Q: What does r²SCAN give for Co1 K2 O3 [Cmme, no. 67]?
A: The volumetric mass density is 2.83 g/cm³, the formation energy with respect to competing phases is 35 meV per atom and the E_coh per atom is 3.96 eV atom⁻¹.

Q: What does r²SCAN give for N1 V1 [P6₃/mmc, no. 194]?
A: The bulk elastic modulus is 348 GPa.
In experiments on N1 V1 (Fm-3m), the bulk modulus is 267.7 GPa (film, from elastic constants measured by line-focus acoustic microscopy).

Task: estimate the r2SCAN+U result for Ni2 O5 Zn2 [Pc, no. 7].
Answer: V/N 10.3 Å^3/atom

Q: What does HSE give for B2 O6 Sr1 Zr1 [R-3, no. 148]?
A: The calculated bandgap is 6.50 eV.